Calculated properties

When SrZrN2 [#129] is calculated with hybrid DFT (HSE06), the volume is 16.9 Å³ per atom.

When Cs3RbNi4O8 [Cm] is calculated with DFT (r2SCAN), the volume is 18.4 Å³ per atom.

We ran r²SCAN+rVV10 on Ta8HgSe [#129] and found that its volume is 18.4 Å³ per atom.

We ran DFT (r2SCAN) on ZnMoN2 [#186] and found that its volume is 10.4 Å³ per atom.

When NaSrIrH6 [#216] is calculated with DFT (r2SCAN), the volume is 11.5 Å³ per atom.

We ran DFT (r2SCAN) on Sr2ZrGeO6 [#225] and found that its volume is 12.4 Å³ per atom.

When half-Heusler URhSb is calculated with DFT (r2SCAN), the volume is 23.6 Å³ per atom.

When fergusonite lutetium orthotantalate [#15] is calculated with hybrid DFT (HSE06), the volume is 11.9 Å³ per atom. Experimentally, LuTaO4 (P2/c) has a volume of 11.92 Å³/atom (diffraction).

When Mo3B4 [#71] is calculated with DFT (r2SCAN), the volume is 9.6 Å³ per atom.

When La2Rh5B4 [#69] is calculated with DFT-PBE, the volume is 14.4 Å³ per atom. Experiment gives it a volume of 14.17 Å³/atom (diffraction).

When AgBI4 [#9] is calculated with DFT (r2SCAN), the volume is 39.0 Å³ per atom.

When CsGdCl4 [#2] is calculated with DFT (r2SCAN), the volume is 31.4 Å³ per atom.

When ZnSi2O2N2 [#166] is calculated with r²SCAN+rVV10, the volume is 10.1 Å³ per atom.

When La2CCl2 [#166] is calculated with r²SCAN+rVV10, the volume is 26.1 Å³ per atom.

We ran DFT (r2SCAN) on Rb2HfS3 [#12] and found that its volume is 27.3 Å³ per atom.

We ran hybrid DFT (HSE06) on KAgAu2Se2 [#12] and found that its volume is 30.8 Å³ per atom.

We ran DFT (r2SCAN) on sodium borofluoride [#82] and found that its volume is 21.8 Å³ per atom. In the lab, NaBF4 (Cmcm) shows a volume of 12.11 Å³/atom (diffraction).

When KTlCl4 [#88] is calculated with r²SCAN+rVV10, the volume is 29.5 Å³ per atom. In the lab, it shows a volume of 30.33 Å³/atom (diffraction).

We ran DFT (r2SCAN) on Li3CuMn4O12 [#44] and found that its volume is 9.1 Å³ per atom.

We ran r²SCAN+U on Tl2NiPdF6 [P4/mmm] and found that its volume is 14.8 Å³ per atom.

When CoPdF4 [#14] is calculated with r²SCAN+U, the volume is 12.8 Å³ per atom.

When CuAlSiSe4 [#82] is calculated with hybrid DFT (HSE06), the volume is 23.6 Å³ per atom.

We ran DFT (r2SCAN) on germanium(II) iodide [#92] and found that its volume is 39.4 Å³ per atom. In experiments on GeI2 (P-6m2), the volume is 32.94 Å³/atom (diffraction).

We ran DFT (r2SCAN) on Ir3AsS4 [#5] (no spin) and found that its volume is 16.2 Å³ per atom.

We ran DFT (r2SCAN) on ThCr2Si2-type SrPd2Sb2 [#139] and found that its volume is 23.8 Å³ per atom.

When BaZnGe [#194] is calculated with DFT (r2SCAN), the volume is 27.6 Å³ per atom. Experiment gives it a volume of 27.68 Å³/atom (diffraction).

We ran r²SCAN+rVV10 on MoSI [#216] and found that its volume is 23.3 Å³ per atom.

We ran DFT-PBE on Sr2VH6 [#164] and found that its volume is 11.8 Å³ per atom.

When elpasolite Rb2NaCrF6 is calculated with DFT (r2SCAN), the volume is 14.8 Å³ per atom. As measured, Rb2NaCrF6 (Fm-3m) has a volume of 14.91 Å³/atom (diffraction).

When KCON [#167] is calculated with r²SCAN+rVV10, the volume is 13.7 Å³ per atom.

We ran DFT (r2SCAN) on NpTc2 [#166] and found that its volume is 18.1 Å³ per atom.

When Cs2LiSbF6 [#129] is calculated with r²SCAN+rVV10, the volume is 17.8 Å³ per atom.